Simulation summary

MACE-MPA-0 (machine-learned potential) predicts that Pb3HfTi2O9 (space group Pm, monoclinic) (remark: without LO-TO splitting) has a highest optical phonon frequency at Γ of 808 cm^-1. GFN1-xTB (tight binding) predicts that SnSi3 (space group R3m) (on the lattice of GeSi3) (remark: without LO-TO splitting) has a highest optical phonon frequency at Γ of 512 cm^-1. PET-OMAD-S (machine-learned potential) gives hcp elemental iron (remark: without LO-TO splitting) a highest optical phonon frequency at Γ of 297 cm^-1. PET-OMat-S (machine-learned potential) predicts that SiGe (space group P-3m1, trigonal) (+2.4% (0001) biaxial strain, out-of-plane dimension fixed) (remark: without LO-TO splitting) has a highest optical phonon frequency at Γ of 454 cm^-1. As measured, Si0.5Ge0.5 (diamond-type random alloy, Fd-3m) has a highest zone-centre phonon of 490 cm⁻¹ (film, 300 K, Raman scattering). rev-vdW-DF2 gives CdI2-type stannic selenide (uniaxial strain ε = +1% along [1-100]) (remark: without LO-TO splitting) a highest optical phonon frequency at Γ of 227 cm^-1. PBE predicts that SiGeO4 (space group Cmmm) (+3% uniaxial strain along [001]) (remark: without LO-TO splitting) has a highest optical phonon frequency at Γ of 838 cm^-1. PBE predicts that 2H-carborundum (space group P63mc, hexagonal) ((0001) biaxial strain, ε = -0.75%) (remark: without LO-TO splitting) has a highest optical phonon frequency at Γ of 822 cm^-1. In the lab, unstrained SiC (3C (zinc blende), F-43m) shows a highest zone-centre phonon of 797.5 cm⁻¹ (292 K, FTIR reflectance). PET-OMat-S (machine-learned potential) gives Ta2WC3 (space group I4/mmm, tetragonal) (remark: without LO-TO splitting) a highest optical phonon frequency at Γ of 658 cm^-1. PET-OMat-S+D3(BJ) (machine-learned potential) predicts that In8Te4Se3S (space group P3m1) (remark: without LO-TO splitting) has a highest optical phonon frequency at Γ of 231 cm^-1. Tersoff (force field) predicts that GeSi2 (space group P-3m1, trigonal) ((0001) biaxial strain, ε = +3.6%) (remark: without LO-TO splitting) has a highest optical phonon frequency at Γ of 500 cm^-1. PBE gives Na2TeO4 (sodium tellurate(VI)) (space group Fddd, orthorhombic) (remark: without LO-TO splitting) a highest optical phonon frequency at Γ of 777 cm^-1. LDA gives Heusler TaRu2Al (space group Fm-3m) (remark: without LO-TO splitting) a highest optical phonon frequency at Γ of 310 cm^-1. LDA gives Mg3ZnO4 (space group Pm-3m, cubic) (under an applied pressure of 5 GPa) (remark: without LO-TO splitting) a highest optical phonon frequency at Γ of 551 cm^-1. PET-MAD-S 1.6 (machine-learned potential) predicts that KTlTe (space group Pnma, orthorhombic) (remark: without LO-TO splitting) has a highest optical phonon frequency at Γ of 132 cm^-1. MACE-MPA-0 (machine-learned potential) predicts that WSiC2 (space group P-4m2, tetragonal) (remark: without LO-TO splitting) has a highest optical phonon frequency at Γ of 698 cm^-1. PBE gives alpha-titanium (space group P63/mmc, hexagonal) (remark: without LO-TO splitting) a highest optical phonon frequency at Γ of 180 cm^-1. PET-OMAD-S (machine-learned potential) gives WPBi (space group Pmn21, orthorhombic) (remark: without LO-TO splitting) a highest optical phonon frequency at Γ of 411 cm^-1. MACE-MPA-0 (machine-learned potential) predicts that a sheet of WS2 (-0.5% uniaxial strain along a shortest lattice vector) (remark: without LO-TO splitting) has a highest optical phonon frequency at Γ of 422 cm^-1. PBEsol gives ThGa2 (space group I41/amd, tetragonal) ((001) biaxial strain, ε = +0.8%) (remark: without LO-TO splitting) a highest optical phonon frequency at Γ of 268 cm^-1. MACE-MPA-0+D3(BJ) (machine-learned potential) gives CaTiO3 (calcium titanium trioxide) (space group P4mm, tetragonal) (remark: doubtful: it relaxed to a cell whose proportions differ from the given one's by over 8%; without LO-TO splitting) a highest optical phonon frequency at Γ of 662 cm^-1. LDA gives wurtzite cadmium(II) telluride (space group P63mc, hexagonal) (remark: without LO-TO splitting) a highest optical phonon frequency at Γ of 154 cm^-1. When CdTe (F-43m) is measured, the highest zone-centre phonon is 141 cm⁻¹ (Raman scattering). PET-OMAD-S (machine-learned potential) gives fluorite-type cobalt disilicide (+1.5% (001) biaxial strain, out-of-plane dimension fixed) (remark: without LO-TO splitting) a highest optical phonon frequency at Γ of 323 cm^-1. PBEsol gives hexagonal zinc monosulfide (uniaxial strain ε = -1% along [11-20]) (remark: without LO-TO splitting) a highest optical phonon frequency at Γ of 338 cm^-1. Experiment gives unstrained ZnS (F-43m) a highest zone-centre phonon of 278 cm⁻¹ (at 16 K, by Raman scattering). PBEsol predicts that rutile-type vanadium difluoride ((001) biaxial strain, ε = -0.5%) (remark: without LO-TO splitting) has a highest optical phonon frequency at Γ of 478 cm^-1. PET-MAD-S 1.6 (machine-learned potential) predicts that ZnCu2 (space group I4/mmm, tetragonal) ((001) biaxial strain, ε = +1%) (remark: without LO-TO splitting) has a highest optical phonon frequency at Γ of 201 cm^-1. PBEsol predicts that anatase HfO2 (space group I41/amd) (remark: without LO-TO splitting) has a highest optical phonon frequency at Γ of 660 cm^-1. Measurements on HfO2 (P21/c) find a highest zone-centre phonon of 773 cm⁻¹ (Raman scattering). PBEsol gives B2 CoAl (space group Pm-3m) (+0.75% uniaxial strain along [001]) (remark: without LO-TO splitting) a highest optical phonon frequency at Γ of 340 cm^-1. PET-OMat-S (machine-learned potential) predicts that Co2PtRh (space group Cmmm, orthorhombic) (remark: without LO-TO splitting) has a highest optical phonon frequency at Γ of 244 cm^-1. PET-OMat-S (machine-learned potential) predicts that LiZnPS4 (lithium zinc thiophosphate) (space group I-4, tetragonal) (remark: without LO-TO splitting) has a highest optical phonon frequency at Γ of 525 cm^-1. PBE+D3(BJ) predicts that alpha-tin(II) oxide ((001) biaxial strain, ε = -2.25%) (remark: without LO-TO splitting) has a highest optical phonon frequency at Γ of 488 cm^-1. PBE gives CsAuBr3 (space group I4/mmm, tetragonal) (lattice fixed to that of CsAuI3) (remark: without LO-TO splitting) a highest optical phonon frequency at Γ of 233 cm^-1. SevenNet-l3i5 (machine-learned potential) gives BSbO4 (space group I41/amd, tetragonal) (remark: without LO-TO splitting) a highest optical phonon frequency at Γ of 915 cm^-1.